Simulation summary

rhombohedral HgBe$_{4}$Se$_{2}$Te$_{3}$ (space group #160) was studied in r²SCAN (remark: doubtful), where its electron effective mass m* equals 0.49 m₀.

Within BEEF-vdW, monoclinic TaV$_{3}$B$_{4}$ (space group #6) is found to have a DOS within ~0.4 eV of E$_{F}$ of 0.321 states/eV per atom.

orthorhombic VMoPt$_{14}$ (space group #44) was studied in r²SCAN, where its volume equals 15.2 Å3/atom.

ilmenite ZnSnO$_{3}$ was studied in CHGNet 0.3.0 (machine-learned potential), where its volume equals 11.9 Å3/atom.

tetragonal Fe$_{7}$Pt$_{3}$PdNi$_{3}$ (space group #99) was studied in PBEsol, where its formation energy per atom equals -0.08 eV/atom.

orthorhombic Pt$_{2}$Al (space group #51) (-2% biaxial strain in the (100) plane) was studied in MEAM (force field), where its volume equals 14.2 Å3/atom.

A sheet of ZrSnSSe$_{3}$ was studied in HSE06, where its computed energy gap equals 0.59 eV.

Within r²SCAN, trigonal CsPdO$_{6}$Br (space group #149) (on the lattice of CsPdO6I) is found to have a mean NN distance of 1.991 Å and an average of the 6 shortest interatomic distances from the Br site of 1.832 Å.

Within PBEsol, C40 CrSi$_{2}$ (space group #180) (+1% uniaxial strain along [0001]) is found to have a volume of 11.7 Å3/atom. As measured, unstrained CrSi2 (P6422) has a volume of 12.02 Å³/atom (diffraction).

Within HSE06, tetragonal Hf$_{2}$MnPt$_{9}$ (space group #123) is found to have a magnetization M of 0.48 μB/atom.

Within r2SCAN+D3(BJ), Hf2TaS5Te (space group Cm) is found to have a volume of 22.8 Å3/atom.

Within HSE06, tetragonal Ni$_{4}$Rh$_{5}$Cu (space group #123) is found to have a computed energy gap of 0.00 eV.

orthorhombic Au$_{12}$Bi$_{3}$Sb (space group #42) was studied in r²SCAN, where its formation energy per atom equals 0.05 eV/atom.

Within PET-OMAD-S+D3(BJ) (machine-learned potential), rhombohedral La$_{2}$GeBr$_{2}$ (space group #166) is found to have a bulk modulus B$_{0}$ of 36 GPa.

rhombohedral LaAlGa$_{2}$O$_{6}$ (space group #148) was studied in HSE06 (remark: doubtful: it includes the strain energy of another functional's geometry), where its formation energy per atom equals -2.67 eV/atom.

monoclinic Ag$_{2}$ZnSiS$_{2}$Te$_{2}$ (space group #8) was studied in PET-MAD-S 1.6 (machine-learned potential), where its volume equals 24.8 Å3/atom.

Li4NiN2 (space group Immm) was studied in r2SCAN+rVV10 (remark: not the ground state), where its largest single-site spin moment (m$_{max}$) equals 1.172 μB.

orthorhombic Cu$_{2}$GeS$_{2}$Te (space group #44) was studied in PBEsol (remark: without LO-TO splitting), where its highest phonon wavenumber at q = 0 (without LO–TO splitting) equals 368 cm-1.

triclinic Sc$_{2}$Al$_{3}$SiGe (space group #2) (P-1 order with 0% unlike pairs) was studied in HSE06, where its DOS within ~0.4 eV of E$_{F}$ equals 0.249 states/eV per atom.

Within HSE06+D3, trigonal Bi$_{5}$SbS$_{4}$Te$_{5}$ (space group #156) (-1% biaxial strain in the (0001) plane) is found to have an ε$_{zz}$ (z normal to the (0001) plane) of 1.065 %.

monoclinic CoCr$_{2}$Se$_{4}$ (space group #12) (+3% biaxial strain in the (001) plane) was studied in PBEsol, where its maximum distance from Se to its first-shell neighbors equals 2.576 Å and its ε$_{zz}$ (z normal to the (001) plane) equals -2.305 %.

Within r2SCAN+D3(BJ)-ATM, monoclinic C$_{18}$H$_{8}$N$_{4}$O$_{2}$ (space group #12) (-1% uniaxial strain along [100]) (remark: doubtful) is found to have an electron effective mass m* of 1.49 m₀.

Within r2SCAN+SOC, NbMo4PtAl2 (space group Pm) is found to have a DOS within ~0.2 eV of E$_{F}$ of 0.592 states/eV per atom.

Within PET-OMAD-S (machine-learned potential), rhombohedral In$_{2}$Ga$_{3}$As$_{3}$Sb$_{2}$ (space group #160) is found to have a Voigt–Reuss–Hill shear modulus of 24.19 GPa, a Young's modulus (Voigt–Reuss–Hill average) of 62.69 GPa, an elastic tensor component C$_{11}$ of 86.13 GPa, an elastic tensor component C$_{12}$ of 32.93 GPa, an elastic tensor component C$_{13}$ of 30.11 GPa and an elastic tensor component C$_{33}$ of 103.0 GPa.

triclinic Ba$_{3}$SrAu$_{2}$O (space group #1) was studied in PBEsol, where its DOS within ~0.4 eV of E$_{F}$ equals 0.697 states/eV per atom.

Within rMS-RPBEl, tetragonal GdCr$_{2}$Ge$_{2}$ (space group #139) is found to have a magnetization M of 1.41 μB/atom.

trigonal Nb$_{2}$VSe$_{4}$Te$_{2}$ (space group #156) was studied in vdW-DF, where its DOS within ~0.2 eV of E$_{F}$ equals 0.828 states/eV per atom, its spin polarisation in the vicinity of the Fermi level equals 7.75 % and its largest single-site spin moment (m$_{max}$) equals 1.170 μB.

Within r²SCAN, La2FeHgO6 (space group R3) (R3 order with 43% unlike pairs) is found to have a crystal density of 7.825 g/cc, a mean NN distance of 2.037 Å, a unit-cell edge length a of 5.870 Å and a cell parameter along the c axis of 26.89 Å.

trigonal RbLiSnF$_{6}$ (space group #149) was studied in HSE06, where its formation energy per atom equals -2.86 eV/atom.

tetragonal FeMn$_{4}$In$_{5}$ (space group #123) was studied in PBEsol, where its magnetization M equals 1.34 μB/atom.

Eu3HgSTe3 (space group R3m) (+2% biaxial strain in the (11-20) plane) was studied in r²SCAN, where its DOS within ~0.2 eV of E$_{F}$ equals 1.772 states/eV per atom, its spin polarisation in the vicinity of the Fermi level equals 96.64 %, its largest single-site spin moment (m$_{max}$) equals 6.883 μB, its energy relative to the unstrained structure equals 3.755 meV per atom and its mean in-plane normal stress in the tension-positive convention equals 1.050 GPa.

Within mBEEF, monoclinic BaCa$_{3}$Sn$_{2}$Sb$_{4}$ (space group #5) is found to have a DOS within ~0.2 eV of E$_{F}$ of 0.352 states/eV per atom.